PBE+D3(BJ) predicts that InGa3Se2S2 (P3m1) has a cell volume per atom of 24.3 Å^3/atom. GW (G₀W₀@LDA) gives Sc2InN3 (P-3m1) a calculated minimum vertical band gap of 3.259 eV. PBEsol predicts that TiSe (Pnma) (+2.4% uniaxial strain along [100], other dimensions held) has a D(E) averaged from about 0.2 eV below to about 0.2 eV above E_F of 0.533 states/eV per atom, a strain energy per atom of 4.904 meV per atom and a longitudinal stress in uniaxial tension (+) or compression (−) of 4.140 GPa. HSE06@PBE predicts that ordered LiCl0.5I0.5 (R-3m) (-1.2% biaxial strain parallel to (10-10)) has a calculated minimum vertical band gap of 4.228 eV. PET-MAD-S 1.6 (machine-learned potential) predicts that ScNbH2 (Pmmm) (+2.4% biaxial strain parallel to (100)) has a lowest optical-branch frequency at the BZ center (negative for an imaginary mode) of 201.2 1/cm. PBEsol predicts that rhombohedral potassium niobate has a formation energy of -2.65 eV/atom. In experiments on KNbO3 (orthorhombic perovskite, Amm2), the formation enthalpy is -1336 kJ/mol (powder, 298 K, oxide melt solution calorimetry with thermochemical cycle). PBE predicts that Cr2CN (P-6m2) (-3% uniaxial deformation along [0001]) has an average Poisson strain of 0.809 %. PBEsol predicts that CdZnSSe (Pmm2) (+3.6% [010] uniaxial strain, lateral dimensions fixed) has an average nearest-neighbor distance ⟨d_NN⟩ of 2.449 Å, a d_min(Zn–first shell) of 2.374 Å and a maximum distance from Zn to its first-shell neighbors of 2.487 Å. PBEsol gives ordered Sn0.25Ge0.75Se (Pm) a calculated minimum vertical band gap of 0.774 eV. PBEsol predicts that MgCNi3 (Pm-3m) (-2.4% biaxial strain in the (001) plane) has a cell volume per atom of 10.4 Å^3/atom. LDA predicts that SrRu2SnO6 (P4/mmm) (at a pressure of 8 GPa) has a cell parameter a of 3.834 Å, a lattice constant c of 7.624 Å, a volumetric mass density of 7.476 g cm⁻³, an average nearest-neighbor distance ⟨d_NN⟩ of 2.066 Å and an average of the 12 shortest interatomic distances from the Sr site of 2.723 Å. revPBE+D3(BJ) predicts that ordered Mg0.75Cd0.25Se (P-43m) has a calculated minimum vertical band gap of 2.385 eV. PBE+U gives Sr3Ca3V5O15 (P1) a magnetic moment per atom of 0.27 μ_B/atom. PBE gives TaVO5 (I4mm) a cell volume per atom of 17.2 Å^3/atom. Measurements on TaVO5 (Pnma) find a volume of 16.19 Å³/atom (diffraction). MACE-MPA-0 (machine-learned potential) predicts that MgZnSc4O8 (F-43m) has a compression modulus of 149 GPa. PBEsol gives InAlSb2 (P-4m2) (+1% uniaxial strain along [100], other dimensions held) a hole conductivity effective mass (directional harmonic mean) of 0.070 m₀, a strain energy per atom of 0.835 meV per atom and a longitudinal stress in uniaxial tension (+) or compression (−) of 0.844 GPa. rigid-ion Morse (force field) gives SiGeO4 (I41md) a cell volume per atom of 8.9 Å^3/atom. LAK gives Ge3SSeTe (Cm) (+0.8% uniaxial deformation along [001]) a calculated minimum vertical band gap of 0.217 eV. PBEsol gives B3NPAs (P3m1) a compression modulus of 181 GPa. LAK predicts that CsBaBr3 (Pnma) (keeping the CsPbBr3 lattice) has a hole conductivity effective mass (directional harmonic mean) of 2.796 m₀. PBE gives Ba2TiMoO6 (P4/mmm) (-3.6% uniaxial deformation along [110]) a D(E) averaged from about 0.2 eV below to about 0.2 eV above E_F of 0.228 states/eV per atom, a strain energy per atom of 14.89 meV per atom and a longitudinal stress in uniaxial tension (+) or compression (−) of -10.13 GPa. PBE gives Mn2SbPb (P-6m2) (+1% biaxial strain parallel to (0001)) a cell parameter a of 4.177 Å, a lattice constant c of 5.709 Å, a volumetric mass density of 8.448 g cm⁻³, an average nearest-neighbor distance ⟨d_NN⟩ of 2.793 Å, a d_min(Pb–first shell) of 2.821 Å and a maximum distance from Pb to its first-shell neighbors of 2.821 Å. MACE-MPA-0 (machine-learned potential) predicts that Zr3N (R-3c) has a lowest optical-branch frequency at the BZ center (negative for an imaginary mode) of 91.37 1/cm. PBE gives Pb3SiGe4 (P-43m) (remark: without LO-TO splitting) a highest optical phonon frequency at Γ of 304 1/cm. PBE+D3(BJ) predicts that HfSnS2Se2 (P3m1) (remark: without LO-TO splitting) has a highest optical phonon frequency at Γ of 327 1/cm. LDA predicts that Zr2CN (P4mm) has a D(E) averaged from about 0.4 eV below to about 0.4 eV above E_F of 0.261 states/eV per atom. PBEsol gives Hf3Nb3C4 (P3m1) (at a pressure of 8 GPa) a D(E) averaged from about 0.2 eV below to about 0.2 eV above E_F of 0.540 states/eV per atom. rev-vdW-DF2 gives CaRuN2 (R3m) a formation energy of -0.15 eV/atom. PET-OMat-S (machine-learned potential) gives Ti3TaAl8 (Imm2) a VRH shear modulus G of 73.57 GPa, an E_VRH of 180.9 GPa, a Voigt-Reuss-Hill Poisson ratio ν_VRH of 0.229, a speed of sound (longitudinal, polycrystalline) of 6.693 km s⁻¹, a v_t (polycrystal) of 3.966 km s⁻¹ and a Debye temperature derived from elastic moduli of 519.1 K. MACE-MPA-0 (machine-learned potential) predicts that Ti4GaAl3 (Pmmm) has a cell volume per atom of 16.0 Å^3/atom. r2SCAN predicts that CsPbClBr2 (P4/mmm) (remark: doubtful: it includes the strain energy of another functional's geometry) has a formation energy of -1.64 eV/atom. PBE predicts that ordered Mg0.5Zn0.5Te (R3m) (at a pressure of 0.5 GPa) has a calculated band-gap energy of 1.45 eV.